Simulation summary

Ca2Co2O5 in No. 55 by HSE06 -> largest spin moment on one atom 1.752 μB
wurtzite AlSb in No. 186, biaxially strained by -2.25% in the (10-10) plane, cell otherwise fixed by HSE06@PBE -> calculated band gap 1.44 eV; vs expt.: unstrained AlSb (F-43m): band gap 1.6 eV
B2 RuAl in Pm-3m, -1.5% biaxial strain in the (001) plane by CHGNet 0.3.0 (machine-learned potential) -> lowest optical phonon at the zone centre (negative if imaginary) 155.8 cm⁻¹
protoenstatite (MgSiO3), (001) plane strained biaxially by +2.4% by rigid-ion Morse (force field) -> energy relative to the unstrained cell 6.787 meV/atom, mean in-plane stress, positive in tension 3.807 GPa
MoCu2Al in F-43m by PBE -> calculated band gap 0.00 eV
SiO2 in P6222, +1.5% biaxial strain in the (10-10) plane by HSE06@PBE -> calculated band gap 7.34 eV; vs expt.: SiO2 (P3221): optical gap 8.5 eV (the onset of absorption, not the exciton's peak, at 80 K, by optical absorption, on a single crystal)
kyawthuite (BiSbO4) by HSE06@PBE -> calculated smallest direct gap 4.288 eV
double perovskite LiBa2ReO6 by PBE -> volume 13.7 Å³ per atom
orthorhombic BaTiO3, (001) plane strained biaxially by -1% by PBE -> lattice constant a 3.942 Å, lattice constant b 5.749 Å, lattice constant c 5.890 Å, density 5.801 g/cm³, mean distance to the nearest neighbour 2.067 Å, shortest distance from O to its first shell of neighbours 1.850 Å; vs expt.: BaTiO3 (Amm2): a = 3.986, b = 5.674, c = 5.69 Å (diffraction, on the paper's own axes); unstrained BaTiO3 (tetragonal, P4mm): density 6.02 g/cm³ (calculated from crystal structure)
Mg2AgGe in No. 216 by rSCAN -> volume 19.1 Å³ per atom
Au8S in No. 216, at a pressure of 6 GPa by LAK -> density of states within about 0.2 eV of the Fermi level 0.102 states/eV per atom
CSi3 in No. 115 by Tersoff (force field) (remark: without LO-TO splitting) -> highest zone-center phonon 870 cm⁻¹
ZnGaAlO4 in No. 74 by PBEsol -> longest distance from Ga to its first shell of neighbours 2.001 Å
Hf2TiO6 in No. 71 by PBE -> lattice constant a 3.551 Å, lattice constant b 5.000 Å, lattice constant c 10.56 Å, density 8.871 g/cm³, mean distance to the nearest neighbour 2.135 Å
V2Al in No. 136, (001) plane strained biaxially by -2.4% by PET-OMat-S (machine-learned potential) -> energy relative to the unstrained cell 12.74 meV/atom, mean in-plane stress, positive in tension -6.375 GPa
cubic AlAs, (001) plane strained biaxially by -3% by GW (G₀W₀@PBE) -> calculated band gap 1.82 eV; vs expt.: unstrained AlAs (cubic, F-43m): band gap 2.16 eV (indirect)
B2 CoAl in No. 221 by LDA -> density of states within about 0.2 eV of the Fermi level 0.423 states/eV per atom, mean Fermi velocity 2.991 10⁵ m/s
AlGa2N3 in P3m1 by PBE -> volume 11.4 Å³ per atom
W2Mo2Ge3Si5 in No. 6, +2% strain applied along the [010] axis by PBEsol (remark: doubtful: the average over energy may be far from the value at the Fermi level itself, and can even change the other way) -> density of states within about 0.4 eV of the Fermi level 0.166 states/eV per atom
WP in No. 187 by r²SCAN -> density of states within about 0.2 eV of the Fermi level 0.386 states/eV per atom, mean Fermi velocity 6.683 10⁵ m/s
Pb2HfZrO6 in P4/mmm by SevenNet-l3i5 (machine-learned potential) -> lowest optical phonon at the zone centre (negative if imaginary) -153.1 cm⁻¹
TiNbN2 in No. 123, biaxially strained by +2.4% in the (110) plane, cell otherwise fixed by CHGNet 0.3.0 (machine-learned potential) -> energy relative to the unstrained cell 16.81 meV/atom, mean in-plane stress, positive in tension 10.35 GPa
L12 TaIr3 in No. 221 by PET-OMat-S (machine-learned potential) -> shear modulus (Hill average) 200.2 GPa, Young's modulus (Hill average) 493.6 GPa, elastic constant C11 501.9 GPa, elastic constant C12 210.6 GPa, elastic constant C44 247.8 GPa, Poisson's ratio (Hill average) 0.233
Mg3Se2Te in No. 156 by r²SCAN -> formation energy -1.31 eV per atom
bcc In by PBE -> density 6.883 g/cm³, mean distance to the nearest neighbour 3.301 Å, lattice constant a 3.812 Å, shortest distance from In to another atom 3.301 Å; vs expt.: In (A6, I4/mmm): density 7.31 g/cm³ (298 K)
SnGe in No. 44 by r2SCAN+rVV10 -> calculated band gap 0.00 eV
NiCoAl in No. 216 by MACE-MPA-0 (machine-learned potential) (remark: without LO-TO splitting) -> highest zone-center phonon 291 cm⁻¹
GaTaO4 in No. 26 by PBE -> density 6.866 g/cm³, mean distance to the nearest neighbour 1.953 Å, lattice constant a 3.037 Å, lattice constant b 5.015 Å, lattice constant c 9.993 Å, mean distance from the Ta site to its 6 nearest neighbours 2.005 Å
L21 LuAu2In by MACE-MPA-0 (machine-learned potential) -> volume 20.7 Å³ per atom; vs expt.: volume 19.84 Å³/atom (diffraction)
Ge3Si in No. 156 by HSE06 -> calculated band gap 0.58 eV
Al2AsSb in R3m by r²SCAN -> calculated band gap 0.90 eV
PbSi in F-43m by PBE -> bulk modulus 41 GPa